We ran DFT (PBE) on CoPt3GeSi3 (space group No. 6) (at 8 GPa) and found that its cell volume per atom is 14.1 Å3/atom.
When YGa3N4 (space group No. 221) is calculated with WC (remark: doubtful: it includes the strain energy of another functional's geometry), the formation enthalpy is -0.35 eV per atom.
We ran DFT-LDA on Sr2FeI6 (space group No. 225) and found that its a-axis lattice constant is 10.44 Å, its volumetric mass density is 5.792 g/cm^3 and its average nearest-neighbour interatomic distance is 2.795 Å.
We ran r²SCAN+rVV10 on ZrGeSi2O8 (space group No. 156) (on the lattice of TiGeSi2O8) and found that its CBM effective mass is 0.69 mₑ.
When NiNbMo2 (space group No. 225) is calculated with DFT (PBE), the calculated bandgap energy is 0.00 eV.
We ran revPBE on BaTaO3 (space group No. 221) and found that its D(E) averaged from about 0.2 eV below to about 0.2 eV above EF is 0.244 states/eV per atom, its GH is 89.76 GPa, its modulus of elasticity (Hill average) is 228.2 GPa, its C11 is 317.2 GPa, its C12 is 91.09 GPa and its C44 is 76.89 GPa.
When CdCoTa2O7 (space group No. 46) is calculated with PBE+U, the calculated lowest unoccupied minus highest occupied band energy on the Brillouin-zone sampling grid (can exceed the band gap, 0 if smaller than 0.1 eV) is 2.08 eV.
When LiAg2Al (space group No. 123) (+0.5% biaxial strain in the (001) plane) is calculated with MACE-MPA-0 (machine-learned potential), the E_strained − E_unstrained is 0.157 meV atom⁻¹ and the average in-plane stress (tensile positive) is 0.316 GPa.
When Mg5ZnSSe5 (space group No. 6) is calculated with DFT (PBE), the cell volume per atom is 25.7 Å3/atom.
We ran PET-MAD-S 1.6 (machine-learned potential) on YScAlN3 (space group No. 156) (-2.4% biaxial strain in the (10-10) plane) and found that its E_strained − E_unstrained is 16.68 meV atom⁻¹ and its average in-plane stress (tensile positive) is -10.31 GPa.
We ran DFT (PBEsol) on ordered Al0.5Ga0.5F3 (space group No. 148) (+2.25% biaxial strain in the (0001) plane) and found that its calculated direct gap Eg,dir is 5.524 eV.
We ran r²SCAN+D3(BJ) on InB2N2P (space group No. 156) and found that its cell volume per atom is 10.1 Å3/atom.
We ran GW (G₀W₀@PBE) on Y3C2Br (space group No. 164) and found that its calculated direct gap Eg,dir is 0.340 eV.
We ran PET-OMAD-S (machine-learned potential) on B27 titanium monosilicide and found that its formation enthalpy is -0.86 eV per atom. Measurements on it find a formation enthalpy of -39.2 kcal/mol (orthorhombic).
When Lu4La2Mn23 (space group Imm2) is calculated with DFT (PBE), the a-axis lattice constant is 8.449 Å, the b is 12.08 Å and the c is 8.475 Å.
When MoSSe (space group P3m1) is calculated with PBE+D3(BJ), the calculated bandgap energy is 0.21 eV. Measurements on MoSSe (P3m1) find an optical gap of 1.68 eV (film, 1 layer, photoluminescence).